Computed values

CaGa3Al [I4mm], in the BaGa3Al lattice / DFT-PBEsol / resistivity times mean free path, ρλ (along c): 24.16 10⁻¹⁶ Ω m²
fluorite-type CoSi2 [Fm-3m], +2.25% shear, axes [110] and [001] / GFN1-xTB (tight binding) (remark: without LO-TO splitting) / highest zone-center phonon: 340 cm-1
CsMgTlF4 [I4mm] / DFT-PBEsol (remark: without LO-TO splitting) / highest zone-center phonon: 455 cm-1
ZnCdGa4O8 [C2/m] / DFT-PBEsol / bulk modulus: 184 GPa
Mg4SSe2Te [P-4m2] / PET-OMat-S (machine-learned potential) / bulk modulus: 43 GPa
BaPbTe2 [R-3m] / evGW0@r²SCAN / calculated band gap: 2.39 eV
Y2O2Te [I4/mmm] / DFT-r2SCAN / density: 5.838 g/cm³ / mean distance to the nearest neighbour: 2.481 Å / lattice constant a: 3.925 Å / lattice constant c: 12.46 Å / mean distance from the Y site to its 4 nearest neighbours: 2.241 Å
Cu3SbS4 [P-43m] / DFT-r2SCAN / calculated band gap: 0.00 eV [measured: Cu3SbS4 (famatinite, I-42m): band gap 0.74 eV (298 K)]
Pb2CaBiBr2Cl [P4/mmm] / DFT-r2SCAN (remark: doubtful) / lowest optical phonon at the zone centre (negative if imaginary): -25.54 cm⁻¹
IrCuZn4 [P4/mmm] / DFT-r2SCAN / density: 8.876 g/cm³ / mean distance to the nearest neighbour: 2.500 Å / lattice constant a: 4.073 Å / lattice constant c: 5.835 Å / mean distance from the Zn site to its 4 nearest neighbours: 2.505 Å
In3GaAlP5 [R3m] / PET-MAD-S 1.6 (machine-learned potential) / lowest optical phonon at the zone centre (negative if imaginary): 43.17 cm⁻¹
La3CaMg2 [P4/mmm] / DFT-PBEsol / lowest optical phonon at the zone centre (negative if imaginary): 58.78 cm⁻¹ / resistivity from phonons at 300 K (in the basal plane): 41.80 μΩ cm / resistivity from phonons at 300 K (along c): 166.5 μΩ cm / electron-phonon coupling constant λ: 0.229 / electrons' mean free path at 300 K: 5.947 nm
TiRh2Li [P4/mmm] / DFT-PBEsol / density of states within about 0.2 eV of the Fermi level: 0.410 states/eV per atom / mean Fermi velocity: 5.662 10⁵ m/s / shear modulus (Hill average): 69.40 GPa / Young's modulus (Hill average): 181.2 GPa / elastic constant C11: 264.2 GPa / elastic constant C12: 128.6 GPa
In2Ga3AlN6 [P3m1] / sX-LDA / calculated smallest direct gap: 1.406 eV
CuSn2 [Pnnm], in the AuSn2 lattice / DFT-r2SCAN / density of states within about 0.2 eV of the Fermi level: 0.462 states/eV per atom
SnRuGe [F-43m] / DFT-PBEsol / calculated band gap: 0.00 eV
BaPdCuGa [R3m] / DFT-PBEsol / bulk modulus: 57 GPa
W2GaP [P4mm], in the W2SiP lattice / HSEsol (remark: without LO-TO splitting) / highest zone-center phonon: 347 cm-1
KRhSe2 [R3m] / PET-OMAD-S (machine-learned potential) (remark: without LO-TO splitting) / highest zone-center phonon: 232 cm-1
MgCoGe [P4/nmm] / DFT-PBEsol (remark: without LO-TO splitting) / highest zone-center phonon: 301 cm-1
GaSb3N3As [P3m1] / HSE12s (remark: doubtful: this method may have relaxed the cell to another structure than the given one) / calculated band gap: 0.69 eV
AgAlS2 [R-3m] / DD-RSH-CAM / calculated band gap: 2.92 eV [measured: AgAlS2 (I-42d): band gap 3.13 eV (single crystal, room-temperature gap)]
Mg4HgZnO6 [P-3m1] / DFT-HSE06 / onset of strong absorption (10 per μm): 3.545 eV / reflectance at 589 nm: 10.60 % / refractive index at 589 nm: 1.966 / extinction coefficient at 589 nm: 0.000 / refractive index at 193 nm: 1.982 / extinction coefficient at 193 nm: 0.393
Sr4Te3 [R-3m] / PET-MAD-S 1.6 (machine-learned potential) (remark: without LO-TO splitting) / highest zone-center phonon: 161 cm-1